DFT results

trigonal zirconium niobium aluminum carbide ZrNb<sub>3</sub>Al<sub>2</sub>C<sub>2</sub> (P3m1, No. 156), under 6 GPa
functional: GGA-PBEsol
density of states within about 0.2 eV of the Fermi energy: 0.377 states/eV per atom

tetragonal NbAs (niobium monoarsenide) (I4<sub>1</sub>md, No. 109)
functional: GGA-PBE
lowest ω<sub>opt</sub>(Γ) (< 0 if imaginary): 143.3 1/cm

W6CdSiSe6 (P-6)
functional: WC
E<sub>f</sub>: 0.0 eV/atom

ErFe4B4 (P42/nmc)
functional: GGA-PBE
E<sub>f</sub>: -0.5 eV/atom

orthorhombic strontium bismuth niobium oxide Sr<sub>2</sub>BiNbO<sub>6</sub> (Amm2, No. 38)
functional: SevenNet-0+D3(BJ) (machine-learned potential)
E<sub>f</sub>: -2.4 eV/atom

WTeO6 (P4mm)
functional: LDA
remark: doubtful
hole effective mass (harmonic mean over directions): 1.394 m_e

trigonal magnesium zinc oxide Mg<sub>2</sub>ZnO<sub>3</sub> (P-3m1, No. 164), +1.6% uniaxial deformation along [0001]
functional: r²SCAN
total (electronic + ionic) dielectric constant: 14

trigonal C<sub>3</sub>PbSi<sub>3</sub>Sn (P3m1, No. 156)
functional: PET-OMAD-S (machine-learned potential)
mean atomic volume: 16 Å3/atom

monoclinic Ge<sub>3</sub>Si<sub>13</sub> (Pm, No. 6), +0.75% equibiaxial strain in (001)
functional: PET-OMat-S (machine-learned potential)
E<sub>strain</sub>: 1.450 meV per atom
direction-averaged in-plane stress σ<sub>ip</sub> (positive for tension): 1.456 GPa

orthorhombic tridymite (SiO2) (C2221)
functional: AM05
mean atomic volume: 14 Å3/atom
measured: volume 15.08 Å³/atom (diffraction)

trigonal MnFe<sub>2</sub>Ni<sub>9</sub> intermetallic (P-3m1, No. 164), +1.5% equibiaxial strain in (0001)
functional: MEAM (force field)
mean atomic volume: 11 Å3/atom

Pt3Zn3Sn2 (Pm)
functional: SevenNet-0 (machine-learned potential)
mean atomic volume: 19 Å3/atom

monoclinic potassium scandium silver sulfide KSc<sub>2</sub>AgS<sub>4</sub> (P2/m, No. 10)
functional: GGA-PBE
hole effective mass (harmonic mean over directions): 0.456 m_e

wurtzite aluminium antimonide
functional: GGA-PBE
lattice constant a: 4.395 angstrom
lattice constant c: 7.232 angstrom
volumetric mass density: 4.083 g cm⁻³
⟨d<sub>NN</sub>⟩: 2.696 angstrom
measured: AlSb (cubic, F-43m): density 4.26 g/cm³ (298 K)

KBBF (BBe<sub>2</sub>F<sub>2</sub>KO<sub>3</sub>), under biaxial strain of -2.25% in the (0001) plane, other dimensions fixed
functional: GGA-PBE
CBM effective mass: 0.59 m_e

orthorhombic palladium nickel silicide Pd<sub>3</sub>NiSi<sub>8</sub> (Cmmm, No. 65)
functional: SevenNet-l3i5 (machine-learned potential)
lowest ω<sub>opt</sub>(Γ) (< 0 if imaginary): 39.07 1/cm

rhombohedral GeMg<sub>2</sub>O<sub>6</sub>Ti (R3, No. 146), same cell size and shape as Mg<sub>2</sub>SnGeO<sub>6</sub>
functional: GGA-PBEsol
calculated minimum direct band gap: 3.003 eV

monoclinic ruthenium arsenide RuAs<sub>4</sub> (P2<sub>1</sub>/c, No. 14), -1% equibiaxial strain in (100)
functional: PET-MAD-S 1.6 (machine-learned potential)
mean atomic volume: 19 Å3/atom

orthorhombic Al<sub>2</sub>As<sub>2</sub>Ga<sub>2</sub>PSb (Aem2, No. 39), -1.5% equibiaxial strain in (010)
functional: r²SCAN
maximum first-shell Ga–neighbour separation r<sub>max</sub>: 2.582 angstrom
out-of-plane strain ε<sub>⊥</sub> for the (010) orientation: 0.892 %

trigonal yttrium scandium indium nitride YScInN<sub>3</sub> (P3m1, No. 156), same cell size and shape as YScGaN<sub>3</sub>
functional: GGA-PBE
total (electronic + ionic) dielectric constant: 35

ZrVN2 (R-3m)
functional: MACE-MPA-0 (machine-learned potential)
lowest ω<sub>opt</sub>(Γ) (< 0 if imaginary): 94.63 1/cm

SrTiNi2Zn (Amm2)
functional: PET-OMat-S (machine-learned potential)
mean atomic volume: 19 Å3/atom

tetragonal lanthanum palladium germanide LaPd<sub>2</sub>Ge<sub>2</sub> (I4/mmm, No. 139), -4.5% uniaxial deformation along [001]
functional: LDA
density of states within about 0.2 eV of the Fermi energy: 0.502 states/eV per atom

hexagonal ClK<sub>3</sub>Mo<sub>2</sub>O<sub>7</sub> (P6<sub>3</sub>/mmc, No. 194)
functional: GGA-PBEsol
bulk modulus K: 28 GPa

cubic LiCl (lithium chloride) (Fm-3m, No. 225), same cell size and shape as LiBr
functional: GGA-PBEsol
calculated bandgap energy: 5.3 eV
measured: unstrained LiCl (NaCl structure, Fm-3m): band gap 9.3 eV

trigonal cobalt iridium silicide CoIr<sub>2</sub>Si<sub>6</sub> (P-3m1, No. 164)
functional: SevenNet-l3i5 (machine-learned potential)
lowest ω<sub>opt</sub>(Γ) (< 0 if imaginary): 43.22 1/cm

Ti5S8 (C2/m), +2.4% biaxial strain in the (001) plane, other dimensions held
functional: revPBE
density of states within about 0.4 eV of the Fermi energy: 0.641 states/eV per atom

rhombohedral Cd<sub>2</sub>GeO<sub>6</sub>Ti (R3, No. 146)
functional: GGA-PBE
mean atomic volume: 12 Å3/atom

hexagonal Zr<sub>7</sub>V intermetallic (P-6m2, No. 187)
functional: GGA-PBEsol
net spin moment: 0.2 Bohr magnetons per atom

InBr<sub>3</sub> (indium tribromide), two-dimensional (2D) nanosheet
functional: GGA-PBEsol
hole effective mass (harmonic mean over directions): 0.927 m_e

ReMn2Cu3Al6 (C2/m), +3% uniaxial strain along [001]
functional: GGA-PBE
mean atomic volume: 14 Å3/atom

rhombohedral yttrium indium aluminum oxide YInAl<sub>2</sub>O<sub>6</sub> (R32, No. 155), -3% equibiaxial strain in (0001)
functional: PET-OMAD-S+D3(BJ) (machine-learned potential)
E<sub>strain</sub>: 28.99 meV per atom
direction-averaged in-plane stress σ<sub>ip</sub> (positive for tension): -16.48 GPa